DFT results

According to HSE06@PBE, a free-standing 2D crystal of rhombohedral Bi1 I6 Sb1 (space group R3, No. 146) (1 layer) has an electron affinity of 3.7 eV.

At the SevenNet-0 (machine-learned potential) level, monoclinic Al1 O3 Sc1 (space group C2/m, No. 12) shows a volume of 12 Å³ per atom. In experiments on Al1 O3 Sc1 (Pnma), the volume is 9.30 Å³/atom (283 K, diffraction).

At the PET-OMAD-S (machine-learned potential) level, monoclinic Ge1 Pd2 Pt1 Si3 Ti1 (space group Pm, No. 6) (remark: doubtful: the cell and its end members may not have kept one structure) shows an energy of mixing from TiPt3Si3Ge and TiPd3Si3Ge in the Pm structure of 13.79 meV/atom.

At the r2SCAN+D3(BJ) level, γ-GaSe (space group R3m) shows a hole mass (harmonic mean over directions) of 0.313 m_e. When GaSe (phase not stated) is measured, the hole mass is 0.5 m_e (density-of-states, approximate value, p-type, Hall constant).

According to DFT (PBE), neutral Cu_Li in trigonal Cu2 Li1 Rb1 Te2 (space group P3̄m1, No. 164) (24-atom cell) has a mean outward shift of the defect site's first shell of neighbours of -0.092 Å and a largest shift of a host atom of 0.825 Å.

At the r2SCAN meta-GGA level, neutral V_Sb in cubic Pa3 Sb4 (space group I4̄3d, No. 220) (28-atom cell) shows a mean outward shift of the defect site's first shell of neighbours of 0.036 Å and a largest shift of a host atom of 0.340 Å.

According to PBE+D3(BJ), a neutral Te vacancy (site 2 of 4) in Sb2SeTe2 (space group P1) (30-atom cell) has a mean outward shift of the defect site's first shell of neighbours of -0.198 Å and a largest shift of a host atom of 0.600 Å.

At the DFT-LDA level, a free-standing 2D crystal of monoclinic Hf1 Se2 Te2 Zr1 (space group Pm, No. 6) (2 layers) (remark: doubtful: differences from other cells or methods may come from unequal k-meshes, smearings or other settings) shows a density of states within about 0.2 eV of the Fermi level of 0.199 states/eV per atom.